Formula; Space group; System; Theory; Remark; Result; measured
MgC6; P6/mmm; on the lattice of InC6; optB88-vdW; -; density of states within about 0.2 eV of the Fermi level 0.102 states/eV per atom; -
HgZnTe2; P-4m2; -; PET-MAD-S 1.6+D3(BJ) (machine-learned potential); -; lowest optical phonon at the zone centre (negative if imaginary) 35.11 cm⁻¹; -
AlGa4InSb6; Cm, #8; +3% (001) biaxial strain; PET-OMat-S (machine-learned potential); -; volume 32.2 Å³ per atom; -
In3ZrN4; Pm-3m, #221; -; DFT (PBEsol); without LO-TO splitting; highest zone-center phonon frequency 460 cm⁻¹; -
SnSTe; R3m, #160; -; PBE+D3(BJ); -; formation energy -0.11 eV per atom; -
Zn2PF; P-6m2, #187; -; SevenNet-l3i5 (machine-learned potential); -; formation energy -0.85 eV per atom; -
ordered W0.5Mo0.5SeS; P-6m2, #187; -; GFN1-xTB (tight binding); doubtful: it relaxed to a cell whose proportions differ from the given one's by over 8%; volume 18.2 Å³ per atom; -
ordered AlP0.5Sb0.5; R3m, #160; under 8 GPa; GW (G₀W₀@PBE); -; theoretical band gap 0.87 eV; -
ordered Ta0.5Nb0.5MoAl6; Pmmm, #47; -; r2SCAN meta-GGA; -; volume 15.3 Å³ per atom; -
Pb3Cl5Br; Cmc2_1, #36; under 4.5 GPa; HSE06@PBE; -; theoretical smallest direct gap 3.795 eV; -
ordered Sn0.5625Si0.4375; Pm, #6; -; PET-MAD-S 1.6 (machine-learned potential); -; "shear modulus (Hill average) 28.63 GPa; Young's modulus (Hill average) 73.07 GPa"; -
SbNbO4; Cmmm, #65; -; DFT (PBE); -; theoretical smallest direct gap 0.369 eV; SbNbO4 (Pna21): band gap 3.1 eV (powder, diffuse reflectance)
10H-ZnS; P63mc; -; HSEsol; -; theoretical band gap 3.11 eV; ZnS (sphalerite, F-43m): band gap 3.6 eV
Li2GeO3; Cmc2_1, #36; +1% (010) biaxial strain; PBE+D3(BJ); -; mean electron effective mass 0.53 electron masses; -
IrRh; P4/mmm; -1.5% biaxial strain in the (001) plane; DFT (PBE); -; lowest optical phonon at the zone centre (negative if imaginary) 163.0 cm⁻¹; -
Sn2Cu3Ag3; Pm, #6; -; MACE-MPA-0 (machine-learned potential); -; volume 16.9 Å³ per atom; -